We ran HSE06 on alpha-Al4SiC4 (+0.75% biaxial strain in the (0001) plane) and found that its theoretical band gap is 1.9 eV. As measured, unstrained Al4SiC4 (hexagonal wurtzite-type Al4SiC4, P63mc) has a band gap of 2.5 eV (phase modulated spectroscopic ellipsometry).
We ran TPSS on ZrNiCuAl (F-43m) (+1.5% biaxial strain in the (001) plane) and found that its theoretical band gap is 0.0 eV.
We ran GGA-PBEsol on InB4P3As2 (R3m) (at 6 GPa) and found that its theoretical band gap is 0.0 eV.
When GaSiP (R3m) is calculated with r²SCAN, the theoretical band gap is 1.3 eV.
When HfZrGe2O8 (Cm) is calculated with r²SCAN+SOC, the theoretical band gap is 4.4 eV.
When Sr2Ag (Pnnm) is calculated with r²SCAN+SOC, the theoretical band gap is 0.0 eV.
We ran HSE06 on Sr3Fe2O5 (Immm) (at 2 GPa) (remark: doubtful) and found that its theoretical band gap is 1.0 eV.
We ran HSE06 on MgScGa6 (P4/mmm) and found that its theoretical band gap is 0.0 eV.